Simulation summary

Q: What does r2SCAN meta-GGA give for Ba2NiWO6 (space group Fm-3m)?
A: The enthalpy of formation is -2.6 eV per atom.

In experiments on KVO3 (Pbcm), the formation enthalpy is -1170 kJ/mol (orthorhombic).
Q: What does r2SCAN+D4 give for potassium metavanadate (space group #57)?
A: The enthalpy of formation is -2.6 eV per atom.

Task: estimate the r2SCAN meta-GGA result for MnNi (space group #123).
Answer: enthalpy of formation -0.3 eV per atom

As measured, MgMoO4 (C2/m) has a formation enthalpy of -1400.4 kJ/mol (monoclinic, 298 K).
Task: estimate the r2SCANh result for beta-MgMoO4 (space group C2/m).
Answer: enthalpy of formation -2.5 eV per atom

Experimentally, GaTi2 (P63/mmc) has a formation enthalpy of -117 kJ/mol, or -0.404 eV per atom (give or take 0.015, by high-temperature direct synthesis calorimetry).
Task: estimate the revPBE result for GaTi2 (space group #194).
Answer: enthalpy of formation -0.4 eV per atom

In experiments on MnAs (P63/mmc), the formation enthalpy is -56.91 kJ/mol (powder).
Task: estimate the rev-vdW-DF2 result for hexagonal manganese arsenide.
Answer: enthalpy of formation -0.2 eV per atom

Task: estimate the rev-vdW-DF2 result for beta-triniobium octabromide.
Answer: enthalpy of formation -1.0 eV per atom

Q: What does optB88-vdW give for Cd4As2I3 (space group Pa-3)?
A: The enthalpy of formation is -0.4 eV per atom.

Task: estimate the DFT-LDA result for NaO10Te4Y (space group #133).
Answer: enthalpy of formation -1.8 eV per atom

Task: estimate the revPBE result for delta′-Al3Li.
Answer: enthalpy of formation -0.1 eV per atom

Q: What does revPBE give for mullite-type Bi2Ga4O9?
A: The enthalpy of formation is -1.5 eV per atom.

Task: estimate the vdW-DF-cx result for LaAuSb2 (space group P4/nmm).
Answer: enthalpy of formation -0.8 eV per atom

Task: estimate the PBE+D3 result for pyrochlore silver antimonate.
Answer: enthalpy of formation -1.0 eV per atom

Q: What does HSEsol give for Cs3Cu2I5 (space group #62)?
A: The enthalpy of formation is -1.2 eV per atom.

In experiments on GaCl3 (C2/m), the formation enthalpy is -525 kJ/mol (298 K, thermochemical tables).
Task: estimate the revPBE result for gallium trichloride (space group #12) (remark: it relaxed far from the starting structure).
Answer: enthalpy of formation -1.1 eV per atom

As measured, MnMoO4 (C2/m) has a formation enthalpy of -1191.6 kJ/mol (monoclinic, 298 K).
Task: estimate the PET-OMATPES (a learned potential that was trained on r2SCAN), at its own relaxed structure and not DFT's result for α-MnMoO4 (space group C2/m).
Answer: enthalpy of formation -2.1 eV per atom

Experimentally, Co2SiTi (Fm-3m) has a formation enthalpy of -245.6 kJ/mol, or -0.6364 eV/atom (powder, 298 K, high-temperature direct synthesis calorimetry).
Task: estimate the BEEF-vdW result for full-Heusler Co2SiTi.
Answer: enthalpy of formation -0.6 eV per atom

Task: estimate the DFT-LDA result for zircon-type yttrium arsenate (space group #141).
Answer: enthalpy of formation -2.7 eV per atom

As measured, KF (Fm-3m) has a formation enthalpy of -134.5 kcal/mol (298 K).
Task: estimate the GGA-PBE result for potassium fluoride (space group #225).
Answer: enthalpy of formation -2.7 eV per atom

In experiments on HgTe (F-43m), the formation enthalpy is -33.9 kJ/mol, or -0.176 eV/atom (298 K).
Task: estimate the BEEF-vdW result for mercury telluride (space group #216).
Answer: enthalpy of formation 0.0 eV per atom

When GdRu2 (P63/mmc) is measured, the formation enthalpy is -65.1 kJ/mol (powder, direct synthesis calorimetry).
Task: estimate the PET-OMat (a learned potential that was trained on PBE), at its own relaxed structure and not DFT's result for GdRu2 (space group #194).
Answer: enthalpy of formation -0.2 eV per atom

Q: What does rev-vdW-DF2 give for Cd4I3P2 (space group #61)?
A: The enthalpy of formation is -0.3 eV per atom.

In experiments on SrWO4 (I41/a), the formation enthalpy is -1656 kJ/mol (tetragonal).
Q: What does r2SCAN0 give for scheelite-type strontium tungstate?
A: The enthalpy of formation is -2.8 eV per atom.

In experiments on Na2MoO4 (Fd-3m), the formation enthalpy is -364 kcal/mol (298 K).
Task: estimate the GGA-PBE result for Na2MoO4 (space group Fd-3m).
Answer: enthalpy of formation -2.1 eV per atom

In the lab, Pd3Zr (P63/mmc) shows a formation enthalpy of -337.6 kJ/mol (powder, direct synthesis calorimetry).
Task: estimate the OFR2 result for D024 Pd3Zr (space group #194).
Answer: enthalpy of formation -0.9 eV per atom

In the lab, YN (Fm-3m) shows a formation enthalpy of -71.5 kcal/mol (fcc, 298 K).
Q: What does MS2 give for rock-salt yttrium nitride (space group #225)?
A: The enthalpy of formation is -1.8 eV per atom.

Experiment gives ErPO4 (I41/amd) a formation enthalpy of -1985 kJ/mol (powder, 298 K, oxide-melt drop solution calorimetry).
Q: What does revTPSS give for erbium phosphate (space group #141)?
A: The enthalpy of formation is -3.1 eV per atom.

Q: What does vdW-DF2 give for C15 TaV2?
A: The enthalpy of formation is -0.1 eV per atom.

Task: estimate the GGA-PBEsol result for hexagonal Sc3In (space group P63/mmc).
Answer: enthalpy of formation -0.3 eV per atom

Experimentally, CoS2 (Pa-3) has a formation enthalpy of -134 kJ/mol (cubic).
Task: estimate the r2SCAN meta-GGA result for cattierite (cobalt disulfide).
Answer: enthalpy of formation -0.5 eV per atom

Q: What does r2SCANh give for MoO7SeZn2 (space group #4)?
A: The enthalpy of formation is -1.6 eV per atom.

Q: What does BLYP give for AgPd(IO3)3 (space group P-1) (remark: it relaxed far from the starting structure)?
A: The enthalpy of formation is -0.2 eV per atom.